| Crystal | Symmetry | System | lab value | Method | Remark | Result |
|---|---|---|---|---|---|---|
| rock-salt SnS | Fm-3m | - | SnS (Pnma): bulk modulus = 38.68 GPa (polycrystal, 97% dense, ultrasonic speeds) | DFT-PBEsol | - | bulk modulus 61 GPa |
| BSb | - | 2D sheet | - | DFT-r2SCAN | - | ionization potential 4.66 eV |
| MgZn4CdS6 | C2 | - | - | PBE+D3 | doubtful: it includes the strain energy of another functional's geometry | formation energy -0.95 eV/atom |
| trigonal ordered MoSe0.5Te1.5 | P3m1 | - | - | optB88-vdW | - | calculated smallest direct gap 0.659 eV |
| orthorhombic titanium niobium germanide TiNbGe4 | Amm2 | - | - | DFT-PBE | - | volume 16.6 Å³/atom |
| monoclinic ordered W0.5Mo0.5O3 | P21/m | +2.25% biaxial strain in the (001) plane | - | DFT (LDA) | - | electron effective mass 0.70 m_e |
| monoclinic ordered Sn0.5Ge0.5O2 | P21/c | -0.5% biaxial strain in the (001) plane | - | vdW-DF2 | - | energy relative to the unstrained cell 0.418 meV/atom; mean in-plane stress, positive in tension -1.086 GPa |
| orthorhombic ordered Sc0.75In0.25N | Cmmm | +2% uniaxial strain along [001] | - | DFT (LDA) | - | hole mass (harmonic mean over directions) 0.399 m_e |
| hexagonal Ca2H3PO6 | P-62m | - | - | DFT-r2SCAN | - | electron effective mass 0.59 m_e |
| trigonal WMoSe3Te | P3m1 | - | - | r2SCAN+D3(BJ) | - | volume 21.7 Å³/atom |
| 6H-SiC | - | - | - | RPBE+D3 | doubtful: it includes the strain energy of another functional's geometry | energy relative to the P3m1 structure -0.79 meV/atom |
| cubic perovskite CsCaF3 | Pm-3m | - | - | PET-OMat-S (machine-learned potential) | - | volume 19.2 Å³/atom |